DFT results

* wurtzite indium arsenide (space group No. 186), (10-10) surface plane, film 3.7 angstroms in thickness: DFT-PBEsol ionisation energy 5.08 eV [experiment: InAs (F-43m): ionisation energy = 5.42 eV]
* aluminum phosphide, film with its surfaces parallel to the (110) planes, around 10 angstroms thick, outermost phosphorus swapped out for antimony: DFT-PBE D(E) averaged from about 0.2 eV below to about 0.2 eV above EF 0.094 states/eV per atom
* orthorhombic ordered Cd0.75Zn0.25Se0.5S0.5 (space group No. 25): DFT (LDA) computed Eg 0.67 eV
* orthorhombic ordered Hf0.25Zr0.75O2 (space group No. 38), Ta_Zr center (site 1 of 2), on 1 of 6 sublattice sites: AM05 net spin magnetic moment per cell 0.952 μB, max. atomic spin moment ms 0.589 μB
* Ge6SiC (space group P3m1), (11-20) surface, 9.5 Å film: DFT-PBEsol ionisation energy 4.49 eV
* orthorhombic iron antimonate (space group No. 22), V_Sb^{0} center, 36-atom supercell: DFT-r2SCAN avg. 1NN radial relaxation around the defect (+ outward, − inward) 0.222 Å, largest atomic shift in the host crystal 0.560 Å
* WSSe (space group R3m), sheet, 3 layers: PBE+D3(BJ) (remark: doubtful) ionisation energy 5.62 eV
* orthorhombic Hf1 Mo1 P2 (space group No. 44): PET-OMat-S (machine-learned potential) Voigt–Reuss–Hill shear modulus 86.99 GPa, polycrystalline Young's modulus (Hill) 222.9 GPa
* tetragonal Cu1 O2 Sn1 (space group No. 129), (1 0 0) surface plane, film 7.6 angstroms in thickness: DFT-PBE D(E) averaged from about 0.2 eV below to about 0.2 eV above EF 0.362 states/eV per atom
* Ta2Si (space group Ibam), Ga substituting for Si, under -1% of biaxial strain in the (100) plane, 1 in 8: DFT-PBE D(E) averaged from about 0.4 eV below to about 0.4 eV above EF 0.559 states/eV per atom
* ordered In0.5Ga0.5Se, Pb_In center in a sheet, on 1 of 9 sublattice sites: DFT (LDA) (remark: doubtful) work function 4.96 eV
* orthorhombic C1 N1 Ti2 (space group No. 59), (0 1 0) surface plane, film 6.4 angstroms in thickness: DFT-r2SCAN work function 3.33 eV
* monoclinic Ag1 As2 Au1 K4 (space group No. 12): PET-MAD-S 1.6 (machine-learned potential) heat of formation -0.58 eV per atom
* monoclinic Ge1 Ni1 Pt1 Si1 (space group No. 11), (0 1 0) surface plane, film 7.2 angstroms in thickness: DFT-r2SCAN work function 4.81 eV
* monoclinic Au4 Cu1 (space group No. 12): DFT-PBE a 9.865 Å, b 2.927 Å, c-axis length 7.146 Å, crystal density 16.79 g/cm3, nearest-neighbor distance averaged over all atoms 2.726 Å, β (conventional cell) 125.3 °
* rhombohedral Ag1 Bi1 Cl1 P1 (space group No. 160), freestanding sheet, 2 layers thick: r²SCAN+D3(BJ) cleavage energy 1.30 J/m^2
* orthorhombic sodium tetrafluoroaluminate (space group No. 63): DFT-r2SCAN a 3.615 Å, b 14.88 Å, c-axis length 5.238 Å, crystal density 2.969 g/cm3, nearest-neighbor distance averaged over all atoms 1.878 Å, mean nearest-neighbour (NN) distance of aluminum for a coordination number of 6 1.803 Å [experiment: a = 3.612, b = 14.952, c = 5.269 Å (293 K, diffraction, on the paper's own axes)]
* trigonal C2 K2 Pd1 (space group No. 164), (11-20) surface plane, film 7.8 angstroms in thickness: DFT-PBE electron affinity χ 2.07 eV
* rock-salt niobium carbide: DFT-r2SCAN a 4.481 Å [experiment: a = 4.462 Å (cubic, X-ray diffraction)]
* Ti2Pt2AlP (space group R3m), Ir substituting for Pt (next to 1 Al, 3 P and 4 Ti), 1 in 8: DFT-r2SCAN energy of substitution 0.32 eV
* Pt3 Sc2 Si2, film with its surfaces parallel to the (010) planes, film thickness ~13 Å: DFT-r2SCAN D(E) averaged from about 0.2 eV below to about 0.2 eV above EF 0.374 states/eV per atom
* tetragonal Al1 V2 Zn1 (space group No. 123), (1 1 0) surface plane, film 9.1 angstroms in thickness: DFT-PBEsol nearest-neighbor distance averaged over all atoms 2.554 Å, slab thickness between the outermost nuclei 7.607 Å, smallest interatomic separation 2.491 Å
* rhombohedral Ge1 Sb2 Se2 Te2 (space group No. 160): r²SCAN+rVV10 (remark: doubtful: it includes the strain energy of another functional's geometry) heat of formation -0.13 eV per atom
* MnFe3 (space group P-6m2), neutral Fe vacancy (next to 12 Fe), 36-atom cell: DFT-r2SCAN D(E) averaged from about 0.4 eV below to about 0.4 eV above EF 1.213 states/eV per atom